Calculated properties

BiRhCl6 in C2 | RS-DDH+SOC | theoretical smallest direct gap 3.453 eV
BaInP in P3m1, No. 156 | HLE17 | hole mass (harmonic mean over directions) 0.495 m_e
cubic Ti₂C | LDA (remark: doubtful: it includes the strain energy of another functional's geometry) | energy of formation -0.70 eV/atom
Be3ZnS2Se2 in R3m, -1.5% biaxial strain in the (0001) plane | PBEsol | energy relative to the unstrained cell 4.272 meV/atom | mean in-plane stress, positive in tension -2.781 GPa
MgBe₄S₂Se₃ in R3m, No. 160 | PBEsol | hole mass (harmonic mean over directions) 0.493 m_e | shear modulus (Hill average) 37.83 GPa | Young's modulus (Hill average) 97.29 GPa | elastic constant C11 137.8 GPa | elastic constant C12 44.67 GPa
TaSbV₂O₁₀ in Amm2, No. 38 | r2SCAN | energy of formation -2.23 eV/atom
Hf₃Al₅B in R32, No. 155 | HSE06 | energy of formation -0.24 eV/atom
α-PbBiVO₅, uniaxial [001] strain of -1.5% | r2SCAN | volume 16.2 Å³/atom
Ag₂ScAlO₄ in P3̄m1, No. 164, 1/1 SL | PET-OMat-S+D3(BJ) (machine-learned potential) | shear modulus (Hill average) 41.75 GPa | Young's modulus (Hill average) 113.8 GPa | highest zone-centre vibration of the computed cell 701.3 cm⁻¹ | Poisson's ratio (Hill average) 0.363
MgAgInSn in P3m1, No. 156 | SOGGA | volume 23.7 Å³/atom
ordered Cd₀.₇₅Mg₀.₂₅S₀.₅Te₀.₅ in R3m, No. 160 | PBEsol (remark: without LO-TO splitting) | top optical phonon 359 cm-1
Zn₃V₂O₈ in P1̄, No. 2, at 5 GPa | HSE06 | lowest optical phonon at the zone centre (negative if imaginary) 50.88 cm⁻¹
AlZn₃ in R3̄m, No. 166, (0001) biaxial strain, ε = +3% | LDA (remark: doubtful) | mean Fermi velocity 14.10 10⁵ m/s
ordered Mg₀.₅Zn₀.₅O in R3m, No. 160, (101̄0) biaxial strain, ε = +3.6% | evGW0@r²SCAN | theoretical smallest direct gap 3.701 eV; vs measured: Mg0.5Zn0.5O (alloy, P63mc): band gap = 4.5 eV (film)
Er₃InN in Pm3̄m, No. 221 | rMS-RPBEl | density of states within about 0.2 eV of the Fermi level 1.788 states/eV per atom | spin polarisation near the Fermi level -90.79 % | largest spin moment on one atom 2.625 μB
SrMgAgSn₂ in I4̄m2, No. 119, uniaxial [001] strain of +3% | PBEsol | volume 26.1 Å³/atom
Mg2GeO4 in Fd-3m | HSE06 | theoretical band gap 5.24 eV; vs measured: Mg2GeO4 (spinel, Fd-3m): optical gap = 5.1 eV (film, spectroscopic ellipsometry)
ZnAg2SiTe4 in I-42m | r2SCAN | mean electron mass 0.09 m_e
ordered PbGe₀.₂₅Sn₀.₇₅ in Amm2, No. 38, (010) biaxial strain, ε = -2.4% | r2SCAN | volume 35.8 Å³/atom
ordered Mg₀.₇₅Zn₀.₂₅Se in Cmmm, No. 65 | PBEsol | lowest optical phonon at the zone centre (negative if imaginary) 45.15 cm⁻¹
HRhS2 in Pmn21, +2% biaxial strain in the (010) plane | DD-RSH-CAM | theoretical smallest direct gap 1.743 eV
PtNiSi in P3m1, No. 156, uniaxial [11̄00] strain of +2.4% | r²SCAN+SOC | density of states within about 0.2 eV of the Fermi level 0.385 states/eV per atom | energy relative to the unstrained cell 4.436 meV/atom | uniaxial stress, positive in tension 4.384 GPa
BaSrScNbO₆ in Cm, No. 8, (001) biaxial strain, ε = -0.5% | HSE06 | theoretical smallest direct gap 4.420 eV
Ga4P3Sb in Amm2 | r2SCAN | lowest optical phonon at the zone centre (negative if imaginary) 53.35 cm⁻¹
Ag₃Sn in P6₃/mmc, No. 194 | HSE06 | theoretical band gap 0.00 eV; vs measured: Ag3Sn (Pmmn): band gap = 0 eV (a metal, no gap)
Ga₆PAs₅ in P3m1, No. 156 | r2SCAN | energy of formation -0.45 eV/atom
MgBeSi₂As₄ in I4̄, No. 82 | HSE06 | theoretical smallest direct gap 1.819 eV
Li₂PdGa in F4̄3m, No. 216 | PBEsol | elastic constant C44 57.56 GPa | Poisson's ratio (Hill average) 0.319
Ge₆SiC in R3m, No. 160, uniaxial [0001] strain of +0.5% | LDA | volume 18.9 Å³/atom
MgCd₂Te₃ in Cc, No. 9 | LDA | theoretical band gap 1.08 eV
Mg₅TaO₆ in C2/m, No. 12 | HSE06 (remark: doubtful: a missing or small moment may come from starting with too little spin, or none) | density of states within about 0.4 eV of the Fermi level 0.217 states/eV per atom
BeCd₃S₄ in I4̄2m, No. 121 | PET-OMAD-S (machine-learned potential) | energy of formation -0.73 eV/atom